When CdBi2HfO6 (R3) is calculated with DFT-r2SCAN, the calculated bandgap is 3.41 eV.

When zincblende magnesium telluride (fixed MnTe cell) is calculated with GW (G₀W₀@r2SCAN), the calculated bandgap is 4.13 eV. In experiments on unstrained MgTe (F-43m), the band gap is 3.5 eV (quoted in the Experimental column of Table 1).

When hexagonal ZnSe (zinc(II) selenide) (P63/mmc, No. 194) is calculated with rMGGAC, the calculated bandgap is 0.57 eV. When ZnSe (zincblende, F-43m) is measured, the band gap is 2.82 eV (0 K).

We ran B3LYP on Ga4AsPSb2 (I-4) (+1.5% uniaxial strain along [100]) and found that its calculated bandgap is 0.88 eV.

We ran DFT-r2SCAN on monoclinic ordered InP0.8Sb0.2 (Cm, No. 8) (+3% strain along the [100] axis, no transverse cell relaxation) and found that its calculated bandgap is 0.17 eV.

We ran DFT-HSE06 on rhombohedral ordered CdSe0.25Te0.75 (R-3m, No. 166) and found that its calculated bandgap is 0.00 eV.

We ran MN12-SX on triclinic MoNb2O8 (P1, No. 1) and found that its calculated bandgap is 3.59 eV.

We ran DFT-HSE06 on Ti2Mo2C3 (I4/mmm) and found that its calculated bandgap is 0.00 eV.

When monoclinic CdBeSe2 (Cm, No. 8) (under an applied pressure of 1.5 GPa) is calculated with HSE12, the calculated bandgap is 2.84 eV.

We ran DD-RSH-CAM on tetragonal AlGa2N3 (I-4m2, No. 119) (-0.75% isotropic strain within the (110) plane) and found that its calculated bandgap is 4.36 eV. When AlGa2N3 (alloy, P63mc) is measured, the band gap is 4.09 eV (film, photoluminescence peak).

When orthorhombic W5Ta (Cmmm, No. 65) ([001] axis strained uniaxially by -1.2%) is calculated with HISS, the calculated bandgap is 0.00 eV.

When triclinic Sb2SnSe5 (P1, No. 1) (-1.6% isotropic strain within the (001) plane) is calculated with GW (G₀W₀@HSE06), the calculated bandgap is 2.47 eV.

We ran DFT-HSE06 on trigonal ScCsGeBr6 (P312, No. 149) and found that its calculated bandgap is 3.91 eV.

When tetragonal Al2AgLiTe4 (I-42m, No. 121) is calculated with r2SCAN+rVV10, the calculated bandgap is 1.63 eV.

We ran DFT-r2SCAN on rhombohedral NbYb6O12 (R-3, No. 148) and found that its calculated bandgap is 0.00 eV.

We ran DFT-HSE06 on hexagonal Ca2Zn2SiAl (P-6m2, No. 187) (remark: doubtful: it relaxed to a cell whose proportions differ from the given one's by over 8%) and found that its calculated bandgap is 0.00 eV.